Simulation summary

Experiment gives Fe (Im-3m) a volume of 11.64 Å³/atom (10 K, diffraction). When bcc iron (Im-3m) is calculated with PBEsol, the V/N is 11.0 A^3/atom. We ran PBEsol on MgCdZn<sub>2</sub>O<sub>4</sub> (P3m1) (uniaxially strained by -3% along [1-100]) and found that its hole effective mass (harmonic mean over directions) is 0.473 m_e, its strain energy is 3.585 meV per atom and its σ (uniaxial, tension positive) is -2.770 GPa. In the lab, Cu (Fm-3m) shows a volume of 11.79 Å³/atom (293 K, diffraction). When dhcp copper is calculated with PBEsol, the V/N is 11.5 A^3/atom. We ran r2SCAN on Al<sub>3</sub>AsSb<sub>2</sub> (P3m1) (-1.5% equibiaxial strain in (11-20)) and found that its computed E<sub>g</sub> (direct) is 0.710 eV. When MnVNP (Cc) (-0.8% biaxial strain in the (001) plane) is calculated with PBEsol (remark: doubtful: the average over energy may be far from the value at the Fermi level itself, and can even change the other way), the N(E) within ~0.4 eV of E<sub>F</sub> is 0.767 states/eV per atom. We ran revPBE+SOC on InBSb<sub>2</sub> (P3m1) and found that its N(E) within ~0.2 eV of E<sub>F</sub> is 0.256 states/eV per atom and its average electron speed at the Fermi level is 4.528 10⁵ m/s. We ran PBE on TiSi<sub>2</sub>TaC<sub>4</sub> (P3m1) (uniaxially strained by +3% along [0001]) and found that its lattice parameter a is 3.209 Å, its unit-cell parameter c is 11.13 Å, its ρ is 5.570 g/cc, its mean NN distance is 1.972 Å, its shortest Ti–X distance (X in the first shell) is 2.025 Å and its largest Ti–ligand distance in the first coordination shell is 2.156 Å. When Ge<sub>2</sub>BiScS<sub>5</sub> (P3m1) is calculated with LDA, the computed E<sub>g</sub> (direct) is 0.879 eV. When α-magnesium sulfate (-1% equibiaxial strain in (001)) is calculated with r2SCAN, the largest Mg–ligand distance in the first coordination shell is 2.125 Å and the lattice strain perpendicular to the (001) planes is 0.766 %. When Ti<sub>2</sub>N<sub>2</sub>O (Cmc2<sub>1</sub>) (uniaxially strained by +1.5% along [100]) is calculated with PBEsol (remark: doubtful: the k-points may have missed a band edge, or a crossing of bands), the electron effective mass is 0.97 m_e. We ran MACE-MPA-0 (machine-learned potential) on Sr<sub>2</sub>PtO<sub>2</sub>S<sub>2</sub> (I4/mmm) and found that its softest optical mode frequency at q = 0 (negative if unstable) is -228.8 cm-1. When SrVSb<sub>2</sub> (I4/mmm) (biaxially strained by +1% in the (110) plane, cell otherwise fixed) is calculated with PBEsol, the N(E) within ~0.2 eV of E<sub>F</sub> is 0.669 states/eV per atom, the largest on-site spin moment is 1.344 Bohr magnetons, the strain energy is 1.710 meV per atom and the average in-plane normal stress (+ tensile, − compressive) is 1.080 GPa. Measurements on ScN (Fm-3m) find a bulk modulus of 221 GPa (powder, synchrotron XRD in a diamond anvil cell to 53.9 GPa). When layered hexagonal scandium nitride is calculated with PET-OMAD-S (machine-learned potential), the bulk modulus B is 163 GPa. We ran PBE on SnGeSiN<sub>4</sub> (Pm) (-1.5% equibiaxial strain in (100)) and found that its V/N is 12.9 A^3/atom. We ran PBE on PdPtCo<sub>2</sub>O<sub>4</sub> (C2/m) (uniaxially strained by +1% along [001]) and found that its largest Pt–ligand distance in the first coordination shell is 2.003 Å and its average lateral strain is -0.235 %. When Ge2Si (P3m1) is calculated with PBE, the Debye temperature from elastic constants is 408.6 K.